At the r2SCAN meta-GGA level, NpOTe (P4/nmm) shows a volume per atom of 22.9 Å³ per atom.

At the r2SCAN meta-GGA level, Li5Ba6Cu5MgGe4Si2S24 (P1, no. 1) shows an enthalpy of formation of -1.28 eV/atom.

According to r²SCAN+rVV10, the MgAl2Te4(11-22) surface (P63mc, no. 186) has a surface formation energy of 0.43 J m-2.

At the r2SCAN meta-GGA level, the Cs2MgHg2Te4(001) surface (Ibam, no. 72) shows a surface formation energy of 0.20 J m-2.

At the HSE06 hybrid DFT level, Zn4ReN5 (I-4) shows an enthalpy of formation of -0.04 eV/atom.

According to DFT (PBEsol), Ca2IrTaO6 (P21/c, no. 14) has a shear modulus of 77 GPa and a tensile modulus of 204 GPa.

At the r2SCAN meta-GGA level, interstitial N in Ni20Sn3B6 (Fm-3m) shows a N binding energy (one added atom) of -1.84 eV, a change in cell volume induced by one extra nitrogen atom of 11.3 Å³ and a difference in total cell magnetic moment (with minus without one interstitial N atom) of 0.00 μ_B.

In the lab, In0.5Al0.5P (zincblende random alloy, F-43m) shows a smallest direct gap of 2.6 eV (film, low-temperature optical absorption). According to r²SCAN+rVV10, InAlP2 (F-43m) has a calculated VBM–CBM gap of 1.53 eV.

According to HSE06 hybrid DFT, BaMgO2 (P3121, no. 152) has a volume per atom of 16.9 Å³ per atom.

At the r2SCAN meta-GGA level, RbAlP2 (P212121) shows a total magnetic moment per atom of 0.00 μB/atom.

According to HSE06 hybrid DFT, Rb2Na3InO4 (Pnnm) has a calculated direct band gap of 3.56 eV.

At the r2SCAN meta-GGA level, CsBa2Au5 (Cmcm) shows a total magnetic moment per atom of 0.00 μB/atom.

At the r2SCAN meta-GGA level, Co2Ni5Ga4Sb4 (R-3m, no. 166) shows a volume per atom of 15.1 Å³ per atom.

At the r²SCAN+U level, NaMn2FeO6 (Pnma, no. 62) shows a total magnetic moment per atom of 0.10 μB/atom.

According to HSE06+D3, Pb2CdW6S14Cl14 (R-3) has a volume per atom of 22.5 Å³ per atom.

At the HSEsol level, Lu2P3N7 (P-421m, no. 113) shows a total magnetic moment per atom of 0.00 μB/atom.

At the r2SCAN meta-GGA level, MgCu4Sn-type YMgNi4 (remark: the magnetic order is undecided) shows a largest local moment of 0.16 μ_B, a μ_0M_s of 0.07 T, a magnitude of the spin polarisation of the Fermi-level density of states of 27 % and an energy of the lowest non-ferromagnetic order relative to the ferromagnetic state of 1 meV per magnetic atom.

At the r²SCAN+rVV10 level, LiGa2SbSe2 (P63mc, no. 186) shows a volume per atom of 25.1 Å³ per atom.

At the r2SCAN meta-GGA level, Y7Ir6 (I4/mmm, no. 139) shows an enthalpy of formation of -0.82 eV/atom.

According to r2SCAN meta-GGA, the Ni3Al2Si3(11-20) surface (R-3m, no. 166) (nonmagnetic calculation) has a surface formation energy of 1.59 J m-2.

At the r2SCAN meta-GGA level, the Zn8Al7SbAs8S8(01-18) surface (R3m, no. 160) shows a surface formation energy of 0.55 J m-2.

At the r2SCAN meta-GGA level, the Pt4Au3In(112) surface (P4/mmm, no. 123) shows a surface formation energy of 1.21 J m-2.

At the r²SCANh level, CsMgSb (P4/nmm, no. 129) shows a calculated direct band gap of 1.64 eV, a calculated band gap in the presence of spin-orbit coupling of 1.36 eV, a density of 4.23 g/cm^3 and an E_hull (compound itself excluded from the hull) of -108 meV per atom.

According to HSE06 hybrid DFT, YCu3Al4O12 (Im-3, no. 204) has a calculated direct band gap of 2.91 eV.